Calculated properties

Formula  Symmetry  Case  Functional  Remark  Calculated smallest direct gap [eV]  experiment
chalcopyrite CuGaSe2 (110) surface  No. 122  8.0 Å thick layer  r2SCAN+D3(BJ)  -  1.478  bulk CuGaSe2 (chalcopyrite, I-42d): band gap 1.67 eV (direct)
CsPbBr3 (100) surface  No. 140  12.5 Å thick layer  GGA-PBE  -  2.325  -
Cd2PI (11-20) surface  No. 156  6.5 Å thick layer  PBE0@PBE  -  2.977  -
BaSnS2  -  film, in (010) orientation,, around 12 Å in thickness  GGA-PBE  -  1.873  -
MgHgZnTe3 (100) surface  No. 44  8.9 Å thick layer  GGA-PBE  -  1.396  -
wurtzite CdS (10-10) surface  -  14.3 Å thick layer  HSE06@PBE  -  2.288  bulk CdS (P63mc): band gap 2.5 eV (298 K)
CuInPI (11-20) surface  No. 160  14.5 Å thick layer  HSE06+D4  -  1.812  -
rock-salt RbH  Fm-3m  (110) surface, 12.6 Å film  GGA-PBEsol  -  2.576  bulk RbH (Fm-3m): optical gap 4.91 eV (at an unstated temperature, by optical transmission)
RbO3Br (11-20) surface  No. 160  12.3 Å thick layer  WC  -  4.151  -
LuNbO4 (110) surface  No. 141  10.1 Å thick layer  HSE06@PBE  -  5.778  -
BiSb3Te6  No. 6  nanosheet, 2 ML  r2SCAN+D4  -  0.575  bulk BiSb3Te6 (alloy, R-3m): band gap 0.17 eV (FTIR absorption edge)
ordered InP0.5Sb0.5 (11-20) surface  No. 156  17.8 Å thick layer  HSE06+D3(BJ)  -  0.656  -
Mg2AsCl (11-20) surface  No. 160  4.4 Å thick layer  HSE  -  2.643  -
ordered Cd0.5Zn0.5Se (11-20) surface  No. 156  8.3 Å thick layer  PW91  -  1.790  bulk Cd0.5Zn0.5Se (alloy, F-43m): band gap 2.1 eV (experimental value quoted from Adachi's 2009 compilation)
Ga4P2AsSb  No. 160  -  PBE0  -  0.832  -
ScN  -  film, in (001) orientation,, roughly 11 Å in thickness, outermost Sc sites occupied by In  GGA-PBEsol  doubtful: the gap is so narrow that the bands may be crossed or inverted  0.304  -